Simulation summary

Q: What does GW (G0W0@r²SCAN) give for tetragonal mercury(I) iodide (HgI) (space group No. 139) (-3% biaxial strain in the (001) plane)?
A: The calculated energy band gap is 2.55 eV.
As measured, HgI (I4/mmm) has a band gap of 2.37 eV (at 300 K, by optical absorption, on a single crystal).

Task: estimate the DFT (PBEsol) result for Pt2NiZn (space group I4/mmm) (spins ferromagnetic).
Answer: compression modulus 225 GPa

Task: estimate the r2SCAN meta-GGA result for orthorhombic Zn₄InPbSi₂As₈ (space group No. 38) (-1% uniaxial strain along [010]).
Answer: electronic DOS in a window of about ±0.4 eV centered on the Fermi energy 0.293 states/eV per atom, strain energy per atom 0.521 meV per atom and tension-positive uniaxial stress -0.621 GPa

Q: What does DFT (PBEsol) give for NdSiO (space group C2/m) (remark: not the ground state)?
A: The net magnetization is 0.00 μ_B/atom.